GGA-PBEsol predicts that a neutral vacancy on the Ca sublattice (V_Ca) in SrCaSSe (space group R3m) (28-atom cell) (remark: doubtful: the moment doesn't fit the electron count, so bands are partly filled on this k-mesh) has a theoretical width of the largest electronic gap close to E_F of 2.153 eV and a theoretical ε(lowest unoccupied) − ε(highest occupied) of 0.000 eV.
rMS-RPBEl gives Co3NiMn4 (space group Im-3m) a magnetization M of 2.15 μB per atom.
r²SCAN predicts that a Hg atom occupying an Au lattice site (Hg_Au) in Pd3AuBi6Sb2 (space group R-3) (1 in 4) has a unit cell dimension a of 9.467 angstrom, a c-axis length of 12.05 angstrom, a ⟨d⟩ from the doped site to its 6 NNs of 2.967 angstrom and a change in cell volume per atom of 0.755 %.
r²SCAN+rVV10 gives an Al atom occupying a Hf lattice site (Al_Hf) in CdI2-type hafnium ditelluride (1 in 9) a unit cell dimension a of 3.971 angstrom, a c-axis length of 6.714 angstrom, a ⟨d⟩ from the doped site to its 6 NNs of 2.818 angstrom and a change in cell volume per atom of -0.810 %.
LDA gives Si4CSnGe2 (space group Cm) a N(E) within ~0.4 eV of E_F of 0.176 states/eV per atom.
TASK predicts that a two-dimensional (2D) nanosheet of Bi2Sb2S3Te3 (space group P2/m) (1 layer) has an electron affinity (EA) of 4.33 eV.
v2-sregTM predicts that CuZn2Al(100) surface (space group I4/mmm) (7.5 Å film) has a theoretical band-gap energy of 0.00 eV.
GGA-PBEsol gives a Ru atom occupying a Li lattice site (Ru_Li) in LiNbO3-type lithium tantalate (1 in 8) (remark: doubtful) a net spin magnetisation per cell of 0.364 μ_B and a maximum local spin moment of 0.100 μ_B.
HSE gives Ba3Pd4Au4 (space group I-42m) (remark: doubtful: the average over energy may be far from the value at the Fermi level itself, and can even change the other way) a N(E) within ~0.4 eV of E_F of 0.130 states/eV per atom.
vdW-DF3-opt2 predicts that Ta substituting for Nb (next to 6 S) in Nb2Pt3S6Se4 (space group P3m1) (1 in 6) has a N(E) within ~0.4 eV of E_F of 0.337 states/eV per atom.
optB86b-vdW gives Ti2VSi2Ge (space group Cmmm) a N(E) within ~0.4 eV of E_F of 0.679 states/eV per atom.
GGA-PBEsol gives a Ta atom occupying a Ti lattice site (Ta_Ti) in TiCoPtAl (space group I-4m2) (1 in 8) (remark: doubtful: the average over energy may be far from the value at the Fermi level itself, and can even change the other way) a N(E) within ~0.4 eV of E_F of 0.723 states/eV per atom.
TM predicts that Zr2NbCN2(001) surface (space group I4/mmm) (13.7 Å film) has a N(E) within ~0.2 eV of E_F of 0.310 states/eV per atom.
r²SCAN+D3(BJ) gives TiRu3P2(010) surface (space group Pmc21) (13.6 Å film) a theoretical band-gap energy of 0.00 eV.
GGA-PBEsol gives a neutral Mg-on-Ga antisite (Mg_Ga) in MgRuNiGa (space group F-43m) (32-atom cell, from the pure elements) (remark: doubtful) an energy of formation of 1.21 eV.
HSE06+D3(BJ) predicts that a Cl atom occupying a Te lattice site (Cl_Te) in skippenite (Bi2Se2Te) (25% Cl) has a theoretical width of the largest electronic gap close to E_F of 0.605 eV and a theoretical ε(lowest unoccupied) − ε(highest occupied) of 0.000 eV. In experiments on undoped Bi2Se2Te (alloy, R-3m), the band gap is 0.25 eV (ARPES at 10-80 K).
PBEsol+U gives a Eu atom occupying a Sr lattice site (Eu_Sr) in SrSi2 (strontium disilicide) (space group R-3m) (1 in 8) a N(E) within ~0.4 eV of E_F of 0.222 states/eV per atom, a spin polarisation in the vicinity of the Fermi level of 2.50 %, a net spin magnetisation per cell of 7.04 μ_B and a maximum local spin moment of 6.727 μ_B.
r²SCAN gives a slab model of the (110) surface of NbRh2Al3 (about 8 Å thick (on the ordered crystal's own axes)) a N(E) within ~0.2 eV of E_F of 0.609 states/eV per atom.
HSE predicts that CsRb4I5(001) surface (space group Immm) (13.0 Å film) has a theoretical band-gap energy of 4.31 eV.
r²SCAN predicts that Sr5PbTe6 (space group P-31m) has a transverse elastic wave velocity in the polycrystal of 2.004 km/s and a θ_D from elastic constants of 197.5 K.
GGA-PBEsol gives Zr2Ta3Ge4(010) surface (space group P21/c) (3.5 Å film) a surface energy σ of 2.31 J/m^2.
HSE gives LaY4Au5 (space group P4/mmm) (remark: doubtful: it includes the strain energy of another functional's geometry) an E_form of -0.88 eV per atom.
SCAN+rVV10 predicts that Ga3Al2P4Sb(11-20) surface (space group R3m) (7.9 Å film) has an IP of 5.32 eV.
r²SCAN predicts that LaPdSi (space group P213) has an E_form of -0.98 eV per atom.